At the DFT-HSE06 level, SrCaY2Au4Zn4 [C2/m] shows a volume of 22.7 Å³ per atom.
According to DFT-PBEsol, MnAu$_{2}$ [Immm, orthorhombic] has a volume of 16.0 Å³ per atom.
At the DFT-r2SCAN level, Na2LiSbS4 [P-42m] shows a volume of 36.7 Å³ per atom.
According to PET-OMat-S+D3(BJ) (machine-learned potential), InAlP$_{2}$ [R3m, rhombohedral] ((11-20) biaxial strain, ε = +3%) has a volume of 23.7 Å³ per atom.
According to DFT-PBEsol, Ag$_{3}$RhCu$_{6}$ [Pm, monoclinic] has a volume of 13.3 Å³ per atom.
At the DFT-HSE06 level, La$_{3}$CuAl$_{3}$Si$_{2}$ [P-62m, hexagonal] shows a volume of 22.1 Å³ per atom.
At the DFT (LDA) level, GeTiO4 [P2/c] shows a volume of 9.5 Å³ per atom.
According to DFT-HSE06, Sc3CuO [Pm-3m] has a volume of 16.3 Å³ per atom.
At the DFT-PBEsol level, In$_{3}$S [R-3m, rhombohedral] shows a volume of 24.4 Å³ per atom.
At the PET-MAD-S 1.6 (machine-learned potential) level, Rb$_{2}$NbSeBr$_{5}$ [I4mm, tetragonal] shows a volume of 32.6 Å³ per atom.
According to SG4, CsRb$_{2}$P [Fm-3m, cubic] has a volume of 36.1 Å³ per atom.
According to rev-vdW-DF2, SnS [P3m1] (remark: doubtful: it relaxed to a cell whose proportions differ from the given one's by over 8%) has a volume of 27.4 Å³ per atom. In the lab, SnS (Pnma) shows a volume of 24.19 Å³/atom (diffraction).